Calculated properties

Measurements on Ba2CaWO6 (I4/m) find an optical gap of 3.6 eV (at room temperature, from the onset of optical absorption). When tetragonal barium calcium tungstate (I4/m, no. 87) is calculated with HSE06, the theoretical band gap is 4.35 eV.
We ran HSE06 on Ba4NAt4Cl (I222) and found that its theoretical band gap is 2.51 eV.